Calculated properties

When orthorhombic Cu₄Te₄I in Immm is calculated with r2SCAN+rVV10, the hyperbolic bandwidth is 1.52 eV, the CIELAB chroma is 16, the lightness L* is 69, the a* is -1, the CIELAB yellow-blue coordinate b* is 16 and the minimum plasma frequency over polarization directions is 0.54 eV. We ran r2SCAN meta-GGA on defect stannite zinc thiogallate and found that its ΔHf is -0.88 eV per atom. When AlB2-type zirconium diboride in P6/mmm (wavelength: 633, thickness: 10) is calculated with PBEsol, for the best-conducting or the mean polarisation, the lowest plasmon energy for the most conductive or the average polarisation is 20.23 eV. When trigonal lithium cobalt sulfide LiCoS₂ in P3̄m1 is calculated with r2SCAN meta-GGA, the magnetization M is 0.00 μ_B/atom. We ran r2SCAN+rVV10 on Y2MgSe4 in Fd-3m and found that its volume is 27.8 A^3/atom. When hexagonal tungsten molybdenum carbide WMo₃C₄ in P6̄m2 is calculated with r2SCAN meta-GGA, the ΔHf is -0.16 eV per atom. We ran r2SCAN+rVV10 on hexagonal intermetallic BaPdBi in P6₃/mmc and found that its density is 8.03 g/cc, its decomposition energy (negative if stable) is 6 meV per atom, its cohesive energy (E_coh) is 3.91 eV per atom and its N(EF) is 0.88 per eV per atom. When monoclinic NbS₂Br₂ in C2/m is calculated with r2SCAN meta-GGA, the clamped-ion dielectric permittivity ε(∞) is 5.46. When tetragonal potassium sodium telluride KNaTe in P4/nmm is calculated with r2SCAN+rVV10, at 300 K with vibrations, the vibrationally corrected r²SCAN volume at 300 K is 35.15 A^3/atom. When KNaTe (Pnma) is measured, the volume is 33.78 Å³/atom (diffraction). We ran GGA-PBE on cubic bismuth cadmium sulfide Bi₂CdS₄ in Fd3̄m and found that its density is 5.67 g/cc, its decomposition energy (negative if stable) is 18 meV per atom and its cohesive energy (E_coh) is 3.00 eV per atom. When monoclinic rubidium tantalum oxide Rb₃TaO₄ in Cm is calculated with r2SCAN meta-GGA, the magnetization M is 0.00 μ_B/atom. We ran r2SCAN with spin-orbit coupling on BiCuHgS3 in Pc and found that its r²SCAN single-axis weight of the spin polarisation at the bottom of the conduction band is 66 %, its conduction-band-edge spin splitting calculated with r²SCAN is 69 meV, its r2SCAN share of the spin texture along one axis near the VBM is 85 %, its r2SCAN spin splitting at the valence band maximum is 19 meV and its energy separation between the valence-band maximum and the split-off band in r2SCAN is 0.185 eV. We ran perturbation theory (r2SCAN) on Rb2PtSe2 in Immm (temperature: 300, bands: hse06, carriers: holes, doping: 19) and found that its ε_inf specified in the AMSET settings is 5.4. When cubic intermetallic YPd₄In₃ in Im3̄m is calculated with r2SCAN meta-GGA, the elastic shear modulus is 29 GPa and the Young's modulus of elasticity is 81 GPa. We ran r2SCAN+rVV10 on TiO(OH)2 in Imm2 and found that its density is 3.09 g/cc and its cohesive energy (E_coh) is 5.14 eV per atom. When tetragonal Sr(PF₆)Cl in P4/nmm (gap: G0W0, wavelength: 157, thickness: 500) is calculated with G0W0@r2SCAN, the calculated Eg (G0W0, target gap for shifting the spectrum) is 10.09 eV. We ran r2SCAN+rVV10 on SrZnSb2 in P21/m and found that its ΔHf is -0.69 eV per atom. When cubic lithium gold antimonide Li₂AuSb in F4̄3m is calculated with r2SCAN, for the best-conducting or the mean polarisation, the lowest plasmon energy for the most conductive or the average polarisation is 13.14 eV. We ran a calculation of effective masses (r2SCAN on HSE06's structure, without spin-orbit coupling) on tetragonal copper cadmium oxide Cu₂CdO₂ in I4₁/amd and found that its lowest hole effective mass in any crystal direction is 3.67 m_0, its hole effective mass in the heaviest direction is 3.82 m_0, its separation ΔE between the top valence band and the next lower band at the hole band edge is 0.00 eV, its smallest vertical gap to the next band up among states near the conduction band edge is 1.05 eV, its smallest separation ΔE_min to the next band for near-edge hole states is 0.00 eV and its larger of the average electron and hole effective masses in r2SCAN is 3.77 m_0. We ran r2SCAN meta-GGA on monoclinic yttrium zirconium sulfide YZr₃S₆ in C2/m and found that its minimum plasma frequency over polarization directions is 2.39 eV, its flat-surface solar absorptance is 60 % and its daylight transmittance at a film thickness of 200 nm is 12 %. When defect chalcopyrite cadmium gallium telluride is calculated with r2SCAN+rVV10 (remark: without LO-TO splitting), the highest-frequency Γ mode without LO–TO splitting is 218 cm-1. Measurements on it find a highest zone-centre phonon of 234 cm⁻¹ (Raman scattering). When hexagonal potassium gallium niobium oxide K₂GaNbO₅ in P6₃/mmc is calculated with r2SCAN meta-GGA, the ΔHf is -2.42 eV per atom. We ran r2SCAN+rVV10 on hexagonal sodium niobium sulfide NaNbS₂ in P6₃/mmc and found that its larger of the average electron and hole effective masses is 0.65 m_0. When orthorhombic potassium sodium gallium phosphide K₂NaGaP₂ in Ibam is calculated with DD-r2SCANH with spin-orbit coupling, the smallest vertical gap relative to the band gap Eg, both from DD-r2SCANH is 0.08 eV. We ran isotropic Eliashberg theory in PBEsol on Li7Rh in Fm-3m and found that its isotropic Eliashberg Tc is 0.2 K. When SrPd2Si2 in I4/mmm is calculated with r2SCAN meta-GGA, the imaginary part of the interband dielectric function averaged over 800–2500 nm is 25.8, the average C_abs/V of a small sphere in water (λ = 700–1350 nm) is 6.3 μm² per μm³ and the average C_abs/V of a small sphere in water (λ = 400–700 nm) is 33.6 μm² per μm³. We ran DFT-LDA on Lu2Cd3Sn3 in Fmmm and found that its volume is 21.8 A^3/atom. We ran r2SCAN+rVV10 on rhombohedral Ga₄SeS₃ in R3m and found that its volume is 22.4 A^3/atom. We ran r2SCAN meta-GGA on hexagonal calcium gold bismuth arsenide Ca₃Au₃BiAs₂ in P6̄2m and found that its calculated bandgap is 0.00 eV. We ran HSE06 hybrid DFT on monoclinic sodium palladium bromide Na₂PdBr₄ in C2/m and found that its calculated direct band gap is 2.45 eV. We ran r2SCAN+rVV10 on tetragonal barium indium telluride BaIn₂Te₄ in I4̄ and found that its conduction-band effective mass is 0.29 m_0. We ran r2SCAN meta-GGA on trigonal lanthanum copper zinc phosphide LaCuZnP₂ in P3m1 and found that its εs is 25.9.